First-principles data

With DFT (r2SCAN), we obtain for tetragonal Co2 Ir1 Pd6 Pt1 (space group P4/mmm, #123) a bulk modulus of 205 GPa.
With DFT (r2SCAN), we obtain for the (221) A15 Nb3Pt surface (space group Pm-3n, #223) a surface energy of 2.65 J/m².
Calculations on the (001) surface of W2Se3S (space group Pnma) with DFT (r2SCAN) yield an ionization potential of 5.32 eV.
With DFT (r2SCAN), we obtain for monoclinic La1 Ru3 Th2 (space group P2/c, #13) a bulk modulus of 96 GPa.
With DFT (r2SCAN), we obtain for trigonal digadolinium carbide (space group P-3m1, #164) a formation energy of -0.33 eV per atom.
With DFT (r2SCAN), we obtain for monoclinic C3 Hf1 Ti5 (space group C2/m, #12) a bulk modulus of 190 GPa.
Calculations on trigonal Al2 Co2 Ge1 (space group P3m1, #156) with DFT (r2SCAN) yield a volume of 13.1 Å³ per atom.
With DFT (r2SCAN), we obtain for monoclinic Cs2 Cu10 Na10 Pt13 (space group C2/m, #12) a work function of the lowest termination of the easiest face of 1.12 eV.
With DFT (r2SCAN), we obtain for tetragonal Ir2 O6 Re1 (space group P42/mnm, #136) a largest atomic moment of 0.58 μB, a magnetisation of 0.00 T, a size of the spin polarisation at Fermi level of 0.00 % and a lead of parallel spins over the best other order of -23 meV per magnetic atom.
With r²SCAN+rVV10, we obtain for Zn2GeO4 (space group P4122) a bulk modulus of 192 GPa. When Zn2GeO4 (R-3) is measured, the bulk modulus is 117.8 GPa (powder, 295 K, synchrotron X-ray diffraction in a diamond anvil cell).
With hybrid DFT (HSE06), we obtain for triclinic Hf1 La3 Mg3 O12 Ta1 (space group P1, #1) a calculated band gap of 5.75 eV.
With DFT (r2SCAN), we obtain for the (301) tetragonal Co8 Mn1 surface (space group I4/mmm, #139) a work function of 4.87 eV.
Calculations on FeTiTaO6 (space group Ima2) with r²SCAN+U yield a volume of 12.1 Å³ per atom.
Calculations on hexagonal Ag3 O6 Zr2 (space group P63/mcm, #193) with DFT (r2SCAN) yield a net magnetic moment of 0.00 μB per atom.
With the RPA on parting layers (on PBEsol's orbitals, with r²SCAN+D4's spacing and relaxation), we obtain for trigonal F2 O6 P2 Ti1 (space group P-3m1, #164) an exfoliation energy by the RPA of 10.3 meV/Å².
With DFT (r2SCAN), we obtain for the (10-17) rhombohedral Hf1 Mg1 N3 Ta1 surface (space group R3m, #160) a surface energy of 1.82 J/m².
With DFT (r2SCAN), we obtain for orthorhombic B1 Be1 Ir2 Sr1 (space group Fdd2, #43) a shear modulus of 53 GPa and a Young's modulus of 141 GPa.
With HSE06+D3, we obtain for CsYZn2Te4 (space group P-3m1) a net magnetic moment of 0.00 μB per atom.
With HSE06+D3, we obtain for monoclinic Bi2 O8 Se2 (space group C2/c, #15) a formation energy of -0.92 eV per atom.
With r²SCAN+rVV10, we obtain for tetragonal K4 Pt1 Sn9 (space group I4mm, #107) a formation energy of -0.28 eV per atom.
Calculations on the (10-12) trigonal Ge2 Te3 surface (space group P-31m, #162) with r²SCAN+rVV10 yield a surface energy of 0.29 J/m².
With DFT (r2SCAN), we obtain for La4Zn2O (space group I4/mmm) a density of 6.18 g/cm³, an energy above competing phases of 40 meV/atom, a cohesive energy of 4.11 eV/atom and a states at Fermi level of 0.41 per eV per atom.
Calculations on the (10-10) trigonal Mg1 Rh2 Sn2 surface (space group P-3m1, #164) with DFT (r2SCAN) yield a work function of 3.72 eV.
With DFT (PBEsol), we obtain for orthorhombic Hf2 Li1 Mg2 N6 Ta1 (space group Fddd, #70) a shear modulus of 145 GPa and a Young's modulus of 351 GPa.